DFT results

With HISS, we obtain for the (100) surface of AgSn5Sb4 (space group I4/mmm) (9.0 Å film) an average DOS within approximately ±0.2 eV of the Fermi level of 0.444 states/eV per atom.

With PBEsol, we obtain for neutral Mg_Zr in cubic Mg-Zr-Cu compound MgZrCu4 (space group #216) (24-atom cell) an average DOS within approximately ±0.4 eV of the Fermi level of 0.475 states/eV per atom.

With r2SCAN, we obtain for the (101) surface of Ti2VGe2 (space group P4/mbm) (9.3 Å film) a γ_surf of 2.20 J m⁻².

Calculations on neutral Fe_Ni (next to 4 Ni, 4 Pd and 4 Pt) in orthorhombic Fe-Pt-Pd-Ni compound FePtPd2Ni4 (space group #47) (32-atom cell) with PBEsol+DMFT yield a largest long-lived d-shell local moment in the paramagnetic state of 2.729 μ_B and a maximum instantaneous local moment of a d shell of 2.892 μ_B.

With r2SCAN, we obtain for Zn substituting for Al in Sc2InAlN4 (space group Cmmm) (1 in 6) a unit-cell parameter a of 6.294 angstrom, a unit-cell parameter b of 8.941 angstrom, a c of 3.136 angstrom, a mean dopant–neighbour distance over the 6 closest atoms of 2.239 angstrom and a relative variation of the volume per atom of 0.805 %.

With optB88-vdW, we obtain for the (100) surface of Li2SnO3 (space group Cmc21) (10.1 Å film) (remark: doubtful: it includes the strain energy of another functional's geometry) a γ_surf of 0.79 J m⁻².

With HSE06, we obtain for hexagonal Sr-Mg compound Sr5Mg(10-10) surface (space group #189) (18.2 Å film) (remark: doubtful: it includes the strain energy of another functional's geometry) a γ_surf of 0.36 J m⁻².

With PBEsol, we obtain for neutral V_Sn in rock-salt tin monoarsenide (space group #225) (32-atom cell, Sn-rich) (remark: doubtful) an E_f of 1.54 eV.

Calculations on Cd_Ta in Cu3Au-type TaIr3 (1 in 8) with r2SCAN+SOC yield an average DOS within approximately ±0.4 eV of the Fermi level of 0.498 states/eV per atom.

With rVV10, we obtain for trigonal La2GeI2 (space group #164) an average electron effective mass of 0.30 m_e.

Calculations on neutral V_Al (site 5 of 6) in rhombohedral GaAl6N3P4 (space group #160) (42-atom cell) with PBEsol yield a theoretical energy of the lowest unoccupied state relative to the highest occupied state of 0.000 eV.

With PBEsol, we obtain for the (001) surface of ZnSi2O5 (space group Cmcm) (14.6 Å film) a γ_surf of 0.89 J m⁻².

With SOGGA, we obtain for orthorhombic Y-Sc-Ni-Zn compound YScNi2Zn(100) surface (space group #44) (10.3 Å film) (remark: doubtful: it includes the strain energy of another functional's geometry) a γ_surf of 1.70 J m⁻².

Calculations on neutral Zn_Hg (next to 3 Se and 1 Te) in trigonal Hg2Zn4SeTe5 (space group #156) (48-atom cell, from the pure elements) with AM05 (remark: doubtful: it includes the strain energy of another functional's geometry) yield an E_f of -0.31 eV.

With HSE06, we obtain for Au substituting for Zn in MoZn6 (space group Fm-3m) (1 in 24) an average DOS within approximately ±0.4 eV of the Fermi level of 0.398 states/eV per atom.

Calculations on monoclinic Sc4Pb5Ge3 (scandium lead germanide) (space group #8) with PBEsol yield an average DOS within approximately ±0.4 eV of the Fermi level of 0.539 states/eV per atom, a shear modulus (VRH average) of 32.30 GPa, a Young's modulus (Voigt–Reuss–Hill average) of 83.68 GPa, a highest Γ-point phonon frequency of the simulation cell of 224.8 cm⁻¹, a formation energy referenced to the Cmcm phases of ScGe2 and ScPb2 of 83.37 meV atom⁻¹ and a polycrystalline Poisson's ratio ν (Hill average) of 0.295.

With HSE06, we obtain for Ta_Nb in trigonal NbMo2CrN4 (niobium molybdenum chromium nitride) (space group #156) (1 in 4) an average DOS within approximately ±0.4 eV of the Fermi level of 0.382 states/eV per atom.

Calculations on a (010)-oriented surface of monoclinic silver antimony ditelluride (AgSbTe2) (space group #12) (6.5 Å film) with r2SCAN yield a nearest-neighbor distance averaged over all atoms of 2.923 angstrom, a vertical distance between the film's topmost and bottommost nuclei of 4.257 angstrom and a shortest nearest-neighbor distance of 2.905 angstrom.

With r2SCAN, we obtain for the (10-10) surface of Cu11Al (space group P-62m) (11.4 Å film) a work function Φ of 4.41 eV.

Calculations on dirhodium trioxide(II) with r2SCAN yield a unit-cell parameter a of 7.266 angstrom, a unit-cell parameter b of 5.183 angstrom and a c of 5.389 angstrom. As measured, Rh2O3 (Pbcn) has a = 7.243, b = 5.169, c = 5.381 Å (diffraction, on the paper's own axes).

With PBEsol, we obtain for tetragonal AgZn2AlS4 (silver zinc aluminum sulfide) (space group #121) a V/N of 19.9 Å³/atom.

With PBEsol, we obtain for monoclinic CdSnGe2O6(001) surface (space group #15) (10.5 Å film) a nearest-neighbor distance averaged over all atoms of 1.830 angstrom, a vertical distance between the film's topmost and bottommost nuclei of 9.736 angstrom and a shortest nearest-neighbor distance of 1.729 angstrom.

With PET-OMat-S (machine-learned potential), we obtain for tetragonal Y5InSe4 (yttrium indium selenide) (space group #87) a bulk modulus B_0 of 65 GPa.

With DSH, we obtain for Na_Sr in monoclinic SrBi2O4 (strontium bismuth oxide) (space group #12) (1 in 4) (remark: doubtful) a theoretical widest gap in the density of states around E_F of 2.461 eV.

With MACE-MPA-0 (machine-learned potential), we obtain for a (100)-oriented surface of monoclinic LaY4As5 (lanthanum yttrium arsenide) (space group #12) (11.9 Å film) a γ_surf of 1.51 J m⁻².

Calculations on orthorhombic Ca-Mg-In compound Ca3Mg2In2(001) surface (space group #71) (10.5 Å film) with HSE12s (remark: doubtful: it includes the strain energy of another functional's geometry) yield a γ_surf of 0.58 J m⁻².

Calculations on triclinic ReSi5N8 (space group #1) (close pair) with r2SCAN+rVV10 (remark: doubtful: the reference from which the result counts may be unsound) yield a pair interaction energy (negative = attractive) of -1.526 eV.

With rVV10, we obtain for a neutral Te-on-Mo antisite (site 2 of 3) in TaMo3Se7Te (space group P3m1) (36-atom cell) an average DOS within approximately ±0.4 eV of the Fermi level of 0.356 states/eV per atom.

Calculations on monoclinic Ta-Ru compound Ta11Ru (space group #12) with PBEsol yield an average DOS within approximately ±0.4 eV of the Fermi level of 1.042 states/eV per atom.

Calculations on a film with its surfaces parallel to the (10-10) planes of Ca-Pt-Al compound CaPtAl (about 12 Å thick (on the ordered crystal's own axes), with Sr for the outermost Ca) with N12 (remark: doubtful) yield an average DOS within approximately ±0.2 eV of the Fermi level of 0.541 states/eV per atom.

With r2SCAN, we obtain for In_Pd in orthorhombic Ti-Pd-Al compound Ti3PdAl2 (space group #65) (1 in 6) a unit-cell parameter a of 3.873 angstrom, a unit-cell parameter b of 11.86 angstrom, a c of 4.160 angstrom, a mean dopant–neighbour distance over the 12 closest atoms of 2.870 angstrom and a relative variation of the volume per atom of 1.411 %.

With r2SCAN+rVV10, we obtain for the (101) surface of Nb5CrMn4 (space group P4/mmm) (11.9 Å film) a work function Φ of 4.03 eV.